DFT results

Formula	Symmetry	Method	Remark	Result	experiment
ZnGa2S4	Fd-3m	r2SCAN, harmonic	-	lowest zone-centre optical mode frequency calculated with r2SCAN (negative if imaginary) 75 cm⁻¹; max. phonon frequency at q = 0 (r2SCAN, without NAC) 397 cm⁻¹; ω_min at cell-doubling q-points (r2SCAN, negative if imaginary) 58 cm⁻¹; largest imaginary phonon frequency (r2SCAN, given as negative, 0 if none) 0 cm⁻¹; maximum phonon wavenumber at the r2SCAN level 397 cm⁻¹; ⟨ωph⟩ (r2SCAN) 215 cm⁻¹	-
LaCuAl3	I4mm	r2SCAN, harmonic	-	lowest zone-centre optical mode frequency calculated with r2SCAN (negative if imaginary) 111 cm⁻¹; max. phonon frequency at q = 0 (r2SCAN, without NAC) 327 cm⁻¹; ω_min at cell-doubling q-points (r2SCAN, negative if imaginary) 91 cm⁻¹; largest imaginary phonon frequency (r2SCAN, given as negative, 0 if none) 0 cm⁻¹; maximum phonon wavenumber at the r2SCAN level 335 cm⁻¹; ⟨ωph⟩ (r2SCAN) 202 cm⁻¹	-
CsCl-type barium selenide	-	r2SCAN+rVV10, harmonic	-	lowest zone-centre optical mode frequency calculated with r2SCAN (negative if imaginary) 87 cm⁻¹; max. phonon frequency at q = 0 (r2SCAN, without NAC) 87 cm⁻¹; ω_min at cell-doubling q-points (r2SCAN, negative if imaginary) 15 cm⁻¹; largest imaginary phonon frequency (r2SCAN, given as negative, 0 if none) 0 cm⁻¹; maximum phonon wavenumber at the r2SCAN level 171 cm⁻¹; ⟨ωph⟩ (r2SCAN) 91 cm⁻¹	BaSe (Fm-3m): highest zone-centre phonon = 100 cm⁻¹ (infrared reflection TO mode)
NaRa4B3N6	Im-3m	r2SCAN, harmonic	-	lowest zone-centre optical mode frequency calculated with r2SCAN (negative if imaginary) 35 cm⁻¹; max. phonon frequency at q = 0 (r2SCAN, without NAC) 1635 cm⁻¹; ω_min at cell-doubling q-points (r2SCAN, negative if imaginary) 6 cm⁻¹; largest imaginary phonon frequency (r2SCAN, given as negative, 0 if none) 0 cm⁻¹; maximum phonon wavenumber at the r2SCAN level 1683 cm⁻¹; ⟨ωph⟩ (r2SCAN) 380 cm⁻¹	-
LiSc2O3	Cmcm	r2SCAN, harmonic	-	lowest zone-centre optical mode frequency calculated with r2SCAN (negative if imaginary) 196 cm⁻¹; max. phonon frequency at q = 0 (r2SCAN, without NAC) 527 cm⁻¹; ω_min at cell-doubling q-points (r2SCAN, negative if imaginary) 113 cm⁻¹; largest imaginary phonon frequency (r2SCAN, given as negative, 0 if none) 0 cm⁻¹; maximum phonon wavenumber at the r2SCAN level 529 cm⁻¹; ⟨ωph⟩ (r2SCAN) 350 cm⁻¹	-
cesium strontium iodide	Cmcm	r2SCAN, harmonic	-	lowest zone-centre optical mode frequency calculated with r2SCAN (negative if imaginary) 27 cm⁻¹; max. phonon frequency at q = 0 (r2SCAN, without NAC) 130 cm⁻¹; ω_min at cell-doubling q-points (r2SCAN, negative if imaginary) 15 cm⁻¹; largest imaginary phonon frequency (r2SCAN, given as negative, 0 if none) 0 cm⁻¹; maximum phonon wavenumber at the r2SCAN level 152 cm⁻¹; ⟨ωph⟩ (r2SCAN) 65 cm⁻¹	-
cubic praseodymium trihydride	-	r2SCAN, harmonic	-	lowest zone-centre optical mode frequency calculated with r2SCAN (negative if imaginary) -206 cm⁻¹; max. phonon frequency at q = 0 (r2SCAN, without NAC) 998 cm⁻¹; ω_min at cell-doubling q-points (r2SCAN, negative if imaginary) -444 cm⁻¹; largest imaginary phonon frequency (r2SCAN, given as negative, 0 if none) -444 cm⁻¹; maximum phonon wavenumber at the r2SCAN level 1186 cm⁻¹	-
Rb5K4Pt2C4I5	C2/m	r2SCAN+rVV10, harmonic	-	lowest zone-centre optical mode frequency calculated with r2SCAN (negative if imaginary) 9 cm⁻¹; max. phonon frequency at q = 0 (r2SCAN, without NAC) 1851 cm⁻¹; ω_min at cell-doubling q-points (r2SCAN, negative if imaginary) 5 cm⁻¹; maximum phonon wavenumber at the r2SCAN level 1851 cm⁻¹	-
PbBi2MgO8	P-1	r2SCAN, harmonic	-	lowest zone-centre optical mode frequency calculated with r2SCAN (negative if imaginary) 69 cm⁻¹; max. phonon frequency at q = 0 (r2SCAN, without NAC) 669 cm⁻¹; ω_min at cell-doubling q-points (r2SCAN, negative if imaginary) 52 cm⁻¹; largest imaginary phonon frequency (r2SCAN, given as negative, 0 if none) 0 cm⁻¹; maximum phonon wavenumber at the r2SCAN level 681 cm⁻¹; ⟨ωph⟩ (r2SCAN) 328 cm⁻¹	-
rubidium niobate	Cc	r2SCAN, harmonic	-	lowest zone-centre optical mode frequency calculated with r2SCAN (negative if imaginary) 29 cm⁻¹; max. phonon frequency at q = 0 (r2SCAN, without NAC) 842 cm⁻¹; ω_min at cell-doubling q-points (r2SCAN, negative if imaginary) 27 cm⁻¹; largest imaginary phonon frequency (r2SCAN, given as negative, 0 if none) 0 cm⁻¹; maximum phonon wavenumber at the r2SCAN level 853 cm⁻¹; ⟨ωph⟩ (r2SCAN) 316 cm⁻¹	-
MgB2C6	P21/c	r2SCAN, harmonic	-	lowest zone-centre optical mode frequency calculated with r2SCAN (negative if imaginary) 79 cm⁻¹; max. phonon frequency at q = 0 (r2SCAN, without NAC) 1415 cm⁻¹; ω_min at cell-doubling q-points (r2SCAN, negative if imaginary) 51 cm⁻¹; largest imaginary phonon frequency (r2SCAN, given as negative, 0 if none) 0 cm⁻¹; maximum phonon wavenumber at the r2SCAN level 1471 cm⁻¹; ⟨ωph⟩ (r2SCAN) 780 cm⁻¹	-
Na2NiCoO4	Imma	r2SCAN, harmonic	-	lowest zone-centre optical mode frequency calculated with r2SCAN (negative if imaginary) -117 cm⁻¹; max. phonon frequency at q = 0 (r2SCAN, without NAC) 613 cm⁻¹; ω_min at cell-doubling q-points (r2SCAN, negative if imaginary) -97 cm⁻¹; largest imaginary phonon frequency (r2SCAN, given as negative, 0 if none) -117 cm⁻¹; maximum phonon wavenumber at the r2SCAN level 615 cm⁻¹	-
silver thiogallate	Fd-3m	r2SCAN, harmonic	-	lowest zone-centre optical mode frequency calculated with r2SCAN (negative if imaginary) -38 cm⁻¹; max. phonon frequency at q = 0 (r2SCAN, without NAC) 309 cm⁻¹; ω_min at cell-doubling q-points (r2SCAN, negative if imaginary) 39 cm⁻¹; largest imaginary phonon frequency (r2SCAN, given as negative, 0 if none) -38 cm⁻¹; maximum phonon wavenumber at the r2SCAN level 309 cm⁻¹	AgGaS2 (I-42d): highest zone-centre phonon = 368.3 cm⁻¹ (E(TO) mode)
SnPO3Cl3	P-1	r2SCAN+rVV10, harmonic	relaxed again to a c axis 7% shorter than its try's	lowest zone-centre optical mode frequency calculated with r2SCAN (negative if imaginary) 50 cm⁻¹; max. phonon frequency at q = 0 (r2SCAN, without NAC) 1128 cm⁻¹; ω_min at cell-doubling q-points (r2SCAN, negative if imaginary) 19 cm⁻¹; largest imaginary phonon frequency (r2SCAN, given as negative, 0 if none) 0 cm⁻¹; maximum phonon wavenumber at the r2SCAN level 1172 cm⁻¹; ⟨ωph⟩ (r2SCAN) 362 cm⁻¹	-